Crystal	Space group	System	lab value	Method	Atomic volume [Å³/atom]
AgIn$_{2}$PSe$_{2}$	No. 119	+1% (001) biaxial strain	-	LDA	26.4
GaIn$_{4}$As$_{3}$P$_{2}$	No. 160	-	-	PBE0	26.2
Ba$_{2}$SiS$_{4}$	No. 11	-	-	MS1	28.1
LiAgAl2Te4	I-4	-	-	r2SCAN	30.4
SrRu$_{3}$Ga$_{2}$	No. 191	-	-	PET-OMat-S (machine-learned potential)	18.0
SrCaSn	No. 62	-	volume = 35.12 Å³/atom (diffraction)	PBEsol	33.8
RuRh$_{3}$	No. 65	-	-	vdW-DF2	15.3
AlGa3O4F4	P-6m2	-	-	LDA	11.1
epsilon-Ag$_{3}$Sn	-	ε_[010] = +1.5%, uniaxial	unstrained Ag3Sn (Pmmn): volume = 18.49 Å³/atom (diffraction)	HISS	19.1
ordered Mg$_{0.5}$Zn$_{0.5}$O	No. 59	at p = 12 GPa	-	vdW-DF-C09	9.1
In$_{3}$GaPSb$_{3}$	No. 6	-	-	HSE06	31.0
BaHfS3	C2/m	-	-	rev-vdW-DF2	25.3
HfAu2	I4/mmm	-	-	MACE-MPA-0 (machine-learned potential)	18.7
AuAgSn4	P4/mmm	-	-	WC	25.3
Cs2AgTaSe4	Fddd	+1% uniaxial strain along [010]	-	PBEsol	34.3
Sn$_{2}$Si$_{7}$C	No. 160	-	-	MACE-MPA-0 (machine-learned potential)	21.1
TiCu$_{2}$Ga	No. 123	-	-	r2SCAN	13.7
Hg4MgSeTe4	R3m	-	-	r2SCAN	34.0
KInTe$_{2}$	No. 119	-	KInTe2 (I4/mcm): volume = 33.78 Å³/atom (296 K, diffraction)	vdW-DF3-opt1	35.3
Al$_{3}$P$_{2}$As	No. 119	+1% (110) biaxial strain	-	LDA	21.0
GaAl3P3Sb	Pmm2	-	-	PBEsol	22.3
MoAs$_{2}$	No. 12	C2 before optimization	MoAs2 (C2): volume = 16.77 Å³/atom (diffraction)	r2SCAN	17.0
delafossite PdCoO2	R-3m	+0.5% uniaxial strain along [0001]	-	PBEsol	10.1
BeHgSi$_{2}$P$_{4}$	No. 82	-	-	r2SCAN	18.8